Li3LaSbP (space group P2/m)
functional: DFT-r2SCAN
volume: 20.5 Å³ per atom

AlNS2Cl6 (space group Imm2, #44)
functional: HSE06+D3
volume: 30.2 Å³ per atom

potassium tetrabromoaluminate (KAlBr4) (space group I41/a, #88)
functional: r2SCAN+rVV10
volume: 32.5 Å³ per atom

NaNdTi2O6 (space group Cmcm, #63)
functional: DFT-r2SCAN
volume: 11.3 Å³ per atom

HgBeBr4 (space group P-42c)
functional: HSE06+D3
volume: 28.9 Å³ per atom

Li2ThN2 (space group P-3, #147)
functional: DFT-r2SCAN
volume: 13.0 Å³ per atom
experiment: volume = 13.11 Å³/atom (diffraction)

TiFeCoAl (space group P4/nmm, #129)
functional: DFT-r2SCAN
volume: 12.0 Å³ per atom

Zr5NiBi3 (space group P63/mcm, #193)
functional: DFT-r2SCAN
volume: 21.8 Å³ per atom

ThVN3 (space group Pmc21, #26)
functional: DFT-r2SCAN
volume: 12.0 Å³ per atom

Li4TcRhSi2 (space group R3m, #160)
functional: DFT-r2SCAN
volume: 13.3 Å³ per atom

FeTeSe (space group Pmn21, #31)
functional: DFT-r2SCAN
volume: 18.8 Å³ per atom

KScCr2O8 (space group C2/m, #12)
functional: DFT-r2SCAN
volume: 16.1 Å³ per atom

NiMnF6 (space group R-3, #148)
functional: DFT-r2SCAN
volume: 11.4 Å³ per atom

cobalt monoantimonide (CoSb) (space group P6/mmm, #191)
functional: DFT-r2SCAN
volume: 17.0 Å³ per atom
experiment: CoSb (P63/mmc): volume = 17.03 Å³/atom (diffraction)

LiBiSe2 (space group R-3m, #166)
functional: r2SCAN+rVV10
volume: 23.9 Å³ per atom

BiCl3 (space group R32)
functional: r2SCAN+D4
volume: 29.0 Å³ per atom
experiment: BiCl3 (Pna21): volume = 27.58 Å³/atom (diffraction)

RbPH2 (space group P21/m, #11)
functional: DFT-HSE06
volume: 23.6 Å³ per atom

LiMg2Si (space group Fm-3m)
functional: DFT-r2SCAN
volume: 17.8 Å³ per atom

Cu2ZrIn (space group Fm-3m)
functional: DFT-PBE
volume: 16.7 Å³ per atom
experiment: volume = 16.15 Å³/atom (diffraction)

zinc germanate (Zn2GeO4) (space group I-42m, #121)
functional: DFT-r2SCAN
volume: 13.1 Å³ per atom
experiment: Zn2GeO4 (R-3): volume = 13.41 Å³/atom (diffraction)

Li2Ge3ON4 (space group P21, #4)
functional: r2SCAN+rVV10
volume: 10.8 Å³ per atom

RhAsO (space group P212121, #19)
functional: DFT-PBE
volume: 14.3 Å³ per atom

Na5SnTe (space group P4/mmm, #123)
functional: DFT-r2SCAN
volume: 29.7 Å³ per atom

Sc2GaC MAX phase
functional: DFT-PBE
volume: 17.4 Å³ per atom

KSrTa2O6 (space group P4/mmm, #123)
functional: DFT-PBE
volume: 13.2 Å³ per atom

Ca2PtZnGe2 (space group P-6m2, #187)
functional: r2SCAN+rVV10
volume: 21.6 Å³ per atom

La2Y2OsI4 (space group C2/c, #15)
functional: DFT-r2SCAN
volume: 37.6 Å³ per atom

Li6Ba2Au (space group P4mm)
functional: r2SCAN+rVV10
volume: 29.1 Å³ per atom

PbGa2SiS6 (space group P1)
functional: r2SCAN+rVV10
volume: 22.6 Å³ per atom

Sc2TcPt (space group Fm-3m)
functional: DFT-PBEsol
volume: 16.5 Å³ per atom

ThBiAs (space group P4/nmm, #129)
functional: DFT-r2SCAN
volume: 28.2 Å³ per atom

Mo2AsTeSe3 (space group P-3m1, #164)
functional: r2SCAN+D4
volume: 22.7 Å³ per atom